Mo2 Nb1 W3 [Imma, orthorhombic] was studied in r2SCAN meta-GGA, where its mass density equals 14.37 g cm⁻³, its formation energy with respect to competing phases equals 9 meV/atom, its atomisation energy per atom equals 7.00 eV atom⁻¹ and its electronic DOS g(EF) equals 0.40 per eV per atom. Experimentally, Ta2VO6 (P42/mnm) has a volume of 11.05 Å³/atom (diffraction). trirutile Ta₂VO₆ was studied in DFT (PBEsol), where its cell volume per atom equals 11.3 Å^3/atom. Within r2SCAN meta-GGA, a (111) slab of Hf1 Ni1 P1 Zr1 [P2₁/m, monoclinic] (ISPIN = 1) is found to have a WF of 3.83 eV. Within r2SCAN+U, Zn4V2O9 [P21] is found to have a surface V_O formation energy of 3.67 eV.